zinc tungsten nitride Zn<sub>3</sub>WN<sub>4</sub> (Pmn2<sub>1</sub>), P substituting for N (site 3 of 3), dopant: P, 6.25% by N12-SX -> calculated max. energy gap near E<sub>F</sub> 3.292 eV, calculated E<sub>LUMO</sub> − E<sub>HOMO</sub> 3.292 eV; vs measured: undoped Zn3WN4 (Pmn21): band gap 4.0 eV (powder, diffuse reflectance)
strontium tin fluoride Sr<sub>2</sub>SnF<sub>8</sub> (C2/m), Sb substituting for Sn, 1-in-4 replacement by SOGGA11 -> calculated max. energy gap near E<sub>F</sub> 2.948 eV, calculated E<sub>LUMO</sub> − E<sub>HOMO</sub> 0.238 eV
two-layer pseudowollastonite (CaSiO3) (C2/c), Bi substituting for Si (site 1 of 2), 1 in 6 by GW (G0W0@r2SCAN) (remark: doubtful) -> calculated max. energy gap near E<sub>F</sub> 3.323 eV
scandium indium aluminum nitride Sc<sub>3</sub>InAl<sub>2</sub>N<sub>6</sub> (P2/m), neutral Al antisite on the Sc site (site 1 of 2), calculated in a cell of 24 atoms by LAK -> calculated max. energy gap near E<sub>F</sub> 1.835 eV, calculated E<sub>LUMO</sub> − E<sub>HOMO</sub> 1.835 eV
ilmenite cadmium metastannate (R-3), Zr substituting for Sn, dopant: Zr, 25% by HSE -> calculated max. energy gap near E<sub>F</sub> 3.203 eV, calculated E<sub>LUMO</sub> − E<sub>HOMO</sub> 3.203 eV; vs measured: undoped CdSnO3 (ilmenite, R-3): band gap 3.07 eV
Ti<sub>2</sub>Ni<sub>2</sub>GeSi (R3m) by rSCAN -> calculated max. energy gap near E<sub>F</sub> 0.775 eV, calculated E<sub>LUMO</sub> − E<sub>HOMO</sub> 0.775 eV
silicon dioxide (Cmc2<sub>1</sub>) by r2SCANh -> calculated max. energy gap near E<sub>F</sub> 7.141 eV, calculated E<sub>LUMO</sub> − E<sub>HOMO</sub> 7.141 eV; vs measured: SiO2 (phase not stated): band gap 9.0 eV (indirect)
BaB<sub>2</sub>VO<sub>6</sub> (R-3) by HSE (remark: doubtful) -> calculated max. energy gap near E<sub>F</sub> 2.746 eV
KAlC2O6 (R-3), neutral O interstitial, 40-atom cell by HSE -> calculated max. energy gap near E<sub>F</sub> 6.454 eV, calculated E<sub>LUMO</sub> − E<sub>HOMO</sub> 6.454 eV
cesium gold bromide Cs<sub>2</sub>AuBr<sub>7</sub> (I4/mmm) by HISS -> calculated max. energy gap near E<sub>F</sub> 2.398 eV, calculated E<sub>LUMO</sub> − E<sub>HOMO</sub> 2.398 eV
BaGeP2 (I-42d), neutral P vacancy, 32-atom cell by GGA-PBEsol -> calculated max. energy gap near E<sub>F</sub> 0.381 eV, calculated E<sub>LUMO</sub> − E<sub>HOMO</sub> 0.000 eV
strontium gold bismuth oxide Sr<sub>2</sub>AuBiO<sub>6</sub> (C2/m), Lu substituting for Sr, 1-in-10 replacement by HSE -> calculated max. energy gap near E<sub>F</sub> 2.595 eV, calculated E<sub>LUMO</sub> − E<sub>HOMO</sub> 0.000 eV
2H-BaNiO3 (P63/mmc) by DD-PBE0 -> calculated max. energy gap near E<sub>F</sub> 3.249 eV, calculated E<sub>LUMO</sub> − E<sub>HOMO</sub> 3.249 eV
NaAlPb2O6 (R3) by r²SCAN -> calculated max. energy gap near E<sub>F</sub> 0.981 eV, calculated E<sub>LUMO</sub> − E<sub>HOMO</sub> 0.981 eV
β1-potassium hexafluorouranate(IV) by HISS (remark: doubtful) -> calculated max. energy gap near E<sub>F</sub> 5.288 eV
sodium rhodium selenide NaRhSe<sub>2</sub> (R-3m), Cr substituting for Rh, 1-in-7 replacement by ωB97X -> calculated max. energy gap near E<sub>F</sub> 5.762 eV, calculated E<sub>LUMO</sub> − E<sub>HOMO</sub> 5.762 eV, net spin magnetisation per cell 3 μB, maximum local spin moment 3.061 μB
RbSbS<sub>2</sub> (P-1), As substituting for S (site 3 of 4), 1-in-16 replacement by PBEsol+D3(BJ) -> calculated max. energy gap near E<sub>F</sub> 1.334 eV, calculated E<sub>LUMO</sub> − E<sub>HOMO</sub> 0.359 eV
Ca4GeSe5 (I4), neutral F interstitial, 30-atom cell by HSE -> calculated max. energy gap near E<sub>F</sub> 1.829 eV, calculated E<sub>LUMO</sub> − E<sub>HOMO</sub> 0.619 eV, net spin magnetisation per cell 1 μB, maximum local spin moment 0.172 μB
cadmium germanium diphosphide chalcopyrite, Ta substituting for Ge, 1-in-8 replacement by HSE -> calculated max. energy gap near E<sub>F</sub> 0.686 eV, calculated E<sub>LUMO</sub> − E<sub>HOMO</sub> 0.686 eV, net spin magnetisation per cell 1 μB, maximum local spin moment 0.486 μB; vs measured: undoped CdGeP2 (I-42d): band gap 1.8 eV
MgC2 (P42/mnm) by evGW0@r2SCAN -> calculated max. energy gap near E<sub>F</sub> 4.728 eV, calculated E<sub>LUMO</sub> − E<sub>HOMO</sub> 4.728 eV
zinc orthosilicate phase II, Sn substituting for Zn, 1-in-8 replacement by DD-RSH-CAM -> calculated max. energy gap near E<sub>F</sub> 4.328 eV, calculated E<sub>LUMO</sub> − E<sub>HOMO</sub> 4.328 eV; vs measured: undoped Zn2SiO4 (willemite, R-3): band gap 5.4 eV
Sn3S4Se2, neutral Se vacancy in a sheet, 36-atom cell by HSE12 -> calculated max. energy gap near E<sub>F</sub> 1.747 eV, maximum local spin moment 0.071 μB
YCuSe2 (P21/c) by HSE -> calculated max. energy gap near E<sub>F</sub> 1.786 eV, calculated E<sub>LUMO</sub> − E<sub>HOMO</sub> 1.786 eV
Hf<sub>2</sub>Sn<sub>2</sub>S<sub>3</sub>Se<sub>5</sub> (P3m1), neutral Sn antisite on the Hf site (site 1 of 2), calculated in a cell of 36 atoms by HSE -> calculated max. energy gap near E<sub>F</sub> 0.614 eV, calculated E<sub>LUMO</sub> − E<sub>HOMO</sub> 0.614 eV
ZrBrCl, Se substituting for Cl in a sheet, dopant: Se, 12.5% by HISS (remark: doubtful: the step to a band edge, which was taken from another method's bands, may not hold here) -> calculated max. energy gap near E<sub>F</sub> 1.069 eV, calculated E<sub>LUMO</sub> − E<sub>HOMO</sub> 1.069 eV
lead tetraborate (Pmn2<sub>1</sub>), S substituting for O (site 1 of 4), 1-in-28 replacement by B3PW91 -> calculated max. energy gap near E<sub>F</sub> 5.082 eV, calculated E<sub>LUMO</sub> − E<sub>HOMO</sub> 5.082 eV
gallium telluride Ga<sub>7</sub>Te<sub>10</sub> (R32), Pd substituting for Te (site 5 of 5), 1-in-20 replacement by GGA-PBEsol -> calculated max. energy gap near E<sub>F</sub> 0.442 eV, calculated E<sub>LUMO</sub> − E<sub>HOMO</sub> 0.442 eV
magnesium cadmium zinc sulfide MgCd<sub>2</sub>ZnS<sub>4</sub> (I-4) by RS-DDH -> calculated max. energy gap near E<sub>F</sub> 3.096 eV, calculated E<sub>LUMO</sub> − E<sub>HOMO</sub> 3.096 eV
zirconium tin sulfide Zr<sub>2</sub>Sn<sub>3</sub>S<sub>10</sub> (P-3m1) by HSE06+D3(BJ) -> calculated max. energy gap near E<sub>F</sub> 1.815 eV, calculated E<sub>LUMO</sub> − E<sub>HOMO</sub> 1.815 eV
epsilon-vanadium oxyphosphate (Cc), Ge substituting for P, 1-in-4 replacement by mTASK -> calculated max. energy gap near E<sub>F</sub> 2.253 eV, calculated E<sub>LUMO</sub> − E<sub>HOMO</sub> 0.281 eV
W<sub>2</sub>Mo<sub>2</sub>Se<sub>5</sub>Te<sub>3</sub> (Pm) by HSE -> calculated max. energy gap near E<sub>F</sub> 1.248 eV, calculated E<sub>LUMO</sub> − E<sub>HOMO</sub> 1.248 eV
ordered Cd<sub>0.4</sub>Zn<sub>0.6</sub>O (R-3m) by revPBE0 -> calculated max. energy gap near E<sub>F</sub> 2.378 eV, calculated E<sub>LUMO</sub> − E<sub>HOMO</sub> 2.378 eV; vs measured: Cd0.4Zn0.6O (alloy, wurtzite, P63mc): optical gap 2.95 eV (direct, electrodeposited polycrystalline film, optical transmission)